r²SCAN run on Nb3Mo2Re3 (R32) finished: average volume per atom = 16 A^3/atom
r²SCAN run on calcium dicarbide-II (C2/c) finished: average volume per atom = 16 A^3/atom [measured: CaC2 (P-1): volume = 16.32 Å³/atom (diffraction)]